Simulation summary

silver(I) oxide (Ag2O) [Fd-3m] / r2SCAN / E_form: 0.08 eV/atom [experiment: Ag2O (phase not stated): formation enthalpy -31 kJ/mol (from decomposition to the elements)]
RbTh2P3 [P63/mmc] / HSEsol / net magnetic moment μ: 0.00 Bohr magnetons per atom
Zr5MnSi3 [P-62m] / r2SCAN / modulus of rigidity (G): 63 GPa / elastic modulus: 161 GPa
Ta5C3N3 (001) [C2/m] / r2SCAN / surface energy γ: 1.36 J/m2
Cu2Mo4O13 (1-10) [P-1] / r2SCAN / surface energy γ: 0.33 J/m2
Ba6Sr3In2As6Te3 [Aem2] / r2SCAN+rVV10 / volume per atom: 35.3 A^3/atom
Cm3TaO7 [C2221] / r2SCAN / volume per atom: 14.4 A^3/atom
Ti5N4 [I4/m], (310) surface / r2SCAN / surface energy γ: 1.74 J/m2
La2IrTa3O12 (20-21) [P-31m] / r2SCAN / valence band maximum below the vacuum level: 5.00 eV
Y3Ni3Ir (4-3-11) [R-3], spin-restricted / r2SCAN / surface energy γ: 1.30 J/m2
CoRhZnTe [P-4m2] / r2SCAN / B_0: 36 GPa
Cu5TaO6 (100) [C2/m] / r2SCAN+U+rVV10 / valence band maximum below the vacuum level: 5.57 eV
Sr3BN3 [P4/mmm] / r2SCAN / calculated smallest direct gap: 0.89 eV
B4AsP3 (10-10) [P63mc] / r2SCAN+rVV10 / surface energy γ: 1.63 J/m2
AgNb2O6 [P21/c], (001) surface / r2SCAN / energy of adsorption E_ad of H bound to an anion: -2.36 eV
Ag2BeGeS4 [I-4] / HSE06 / volume per atom: 19.9 A^3/atom
MgSn(BO3)2 [R-3] / r2SCAN / E_form: -2.52 eV/atom
BaAg5Al7 (101) [Imm2], alternate slab termination / r2SCAN / surface energy γ: 0.84 J/m2
cesium oxalate (Cs2C2O4) [P21/c], (110) surface plane / r2SCAN+rVV10 / surface energy γ: 0.35 J/m2
Ca3AgZnAl11Te20 [P1] / r2SCAN / volume per atom: 32.0 A^3/atom
Cu2SiS3 [Cmc21], (100) surface / the study of adsorption in HSE06+D4 (starting from r2SCAN's structures) / HSE06-D4 E_ad of H: 1.55 eV
Ba3Al2As4 [Pnma] / r2SCAN+rVV10 / B_0: 43 GPa
VCoRuGa [F-43m] / r2SCAN / modulus of rigidity (G): 83 GPa / elastic modulus: 222 GPa
MgCl2 [I-42d] / r2SCAN+rVV10 / volume per atom: 26.6 A^3/atom [experiment: MgCl2 (P-3m1): volume 22.68 Å³/atom (diffraction)]
Au2TiWO6 [C2] / r2SCAN+U / net magnetic moment μ: 0.00 Bohr magnetons per atom
CuZn4S4Br [P213] / r2SCAN / density: 4.38 g/cm3 / energy relative to competing phases: 61 meV per atom / energy of cohesion: 3.11 eV/atom
Mn5RuN2 [Cmmm] / r2SCAN / E_form: -0.39 eV/atom
Ba7Bi7O18 [R-3] / r2SCAN+U / E_form: -2.12 eV/atom
Ti2PSe2 (0001) [P63/mmc], alternate slab termination / r2SCAN / surface energy γ: 0.06 J/m2
RbLaSi2Te2O12 [C2] / r2SCAN+rVV10 / density: 4.62 g/cm3 / energy relative to competing phases: 117 meV per atom / energy of cohesion: 5.18 eV/atom
RbMoSbO6 [Ima2] / r2SCAN / calculated band gap: 2.87 eV
LiCu2TaSe4 [P-42m] / r2SCAN / net magnetic moment μ: 0.00 Bohr magnetons per atom